Crystal & Space group & Case & Method & Remark & Result & experiment \\
\hline
Hg$_{2}$AsI$_{2}$ & #2 & at p = 8 GPa & PET-MAD-S 1.6+D3(BJ) (machine-learned potential) & - & atomic volume 26.8 Å3/atom & - \\
InLaSeS & #6 & - & LC-ωPBE+SOC & - & atomic volume 25.0 Å3/atom & - \\
In3NAs2 & Imm2 & - & HSE06 & - & atomic volume 23.3 Å3/atom & - \\
TiHf$_{2}$GeO$_{8}$ & #35 & - & HSE06 & - & computed smallest direct gap 3.811 eV & - \\
SiO$_{2}$ & #5 & biaxially strained by -2.4% in the (010) plane & PBEsol & without LO-TO splitting & highest-frequency Γ mode without LO–TO splitting 1199 cm-1 & unstrained SiO2 (P42/mnm): highest zone-centre phonon 966.2 cm⁻¹ (Raman) \\
Cu$_{2}$CoPt$_{6}$W$_{3}$ & #65 & - & HSE06 & - & average DOS within approximately ±0.4 eV of the Fermi level 0.362 states/eV per atom; spin polarization around the Fermi energy -8.18 %; highest spin moment of any atom 2.178 Bohr magnetons; mixing energy relative to WPt$_{2}$Cu and WPt$_{2}$Co in the P4/mmm structure 11.96 meV per atom & - \\
Au$_{2}$Hf$_{3}$ & #139 & - & PBEsol & - & atomic volume 19.4 Å3/atom & - \\
AlGa$_{3}$In$_{3}$As$_{7}$ & #160 & - & r²SCAN & - & average electron effective mass 0.04 m₀ & - \\
Ca$_{2}$LiNSe & #123 & - & HSE06 & - & computed electronic band gap 1.86 eV & - \\
ZnMoZrHf & #99 & - & SevenNet-0 (machine-learned potential) & - & Voigt–Reuss–Hill shear modulus 20.74 GPa; isotropic Young's modulus in the Voigt–Reuss–Hill (VRH) scheme 58.79 GPa; second-order elastic constant C$_{11}$ 166.5 GPa; second-order elastic constant C$_{12}$ 127.8 GPa; second-order elastic constant C$_{13}$ 108.2 GPa; second-order elastic constant C$_{33}$ 110.7 GPa & - \\
Rh5Pt & P4/mmm & - & PBEsol & without LO-TO splitting & highest-frequency Γ mode without LO–TO splitting 242 cm-1 & - \\
GaCd$_{2}$NaSe$_{3}$S & #8 & - & r²SCAN & - & mass density 4.537 g/cm3; ⟨d$_{NN}$⟩ 2.454 Å; a 8.920 Å; unit-cell edge length b 8.835 Å; lattice parameter c 6.982 Å; angle between the a and c axes of the conventional cell 128.7 ° & - \\